RuCoCuAl [P4mm], +4.5% shear strain between [001] and [110] | HSE12s (remark: doubtful: the run may have ended in a false, metastable or unconverged electronic or spin state) | density of states N(E) averaged over approximately E_F ± 0.2 eV: 0.277 states/eV per atom | near-E_F spin polarization: -27.95 % | largest on-site spin moment: 1.863 μB
Y2Ni3TlGe4 [P-4m2, no. 115] | HSE06 | density of states N(E) averaged over approximately E_F ± 0.2 eV: 0.262 states/eV per atom
KNp2Te6 [Immm], +2% biaxial strain in the (001) plane | r2SCAN+SOC | density of states N(E) averaged over approximately E_F ± 0.2 eV: 0.592 states/eV per atom | largest single-atom μ_orb (magnitude): 1.476 μB
ZrTa2Fe3 [P4/mmm, no. 123], (001)-plane biaxial strain: +2.4%, cell clamped out of plane | MN15-L | density of states N(E) averaged over approximately E_F ± 0.2 eV: 0.638 states/eV per atom | near-E_F spin polarization: 7.65 % | largest on-site spin moment: 2.632 μB
TiMoCo3Ga3 [P-4m2] | r2SCAN | density of states N(E) averaged over approximately E_F ± 0.2 eV: 0.610 states/eV per atom
fct iron platinum, pressurized to 8 GPa | r2SCAN | density of states N(E) averaged over approximately E_F ± 0.2 eV: 0.544 states/eV per atom | mean carrier speed at the Fermi energy: 5.938 10⁵ m/s | near-E_F spin polarization: -53.01 % | largest on-site spin moment: 3.297 μB [observed: FePt (P4/mmm): ordered moment = 2.8 μB (for Fe, by neutron diffraction, on a bulk sample)]
ZrMnZn3Hg [R3m, no. 160], [0001] axis strained by +2.4%, remaining dimensions unchanged | HSE12s | density of states N(E) averaged over approximately E_F ± 0.2 eV: 0.455 states/eV per atom | near-E_F spin polarization: -0.93 % | largest on-site spin moment: 4.495 μB
Ir7Ni [Fm-3m, no. 225] | HSE06 | density of states N(E) averaged over approximately E_F ± 0.2 eV: 0.501 states/eV per atom | near-E_F spin polarization: -23.06 % | largest on-site spin moment: 1.301 μB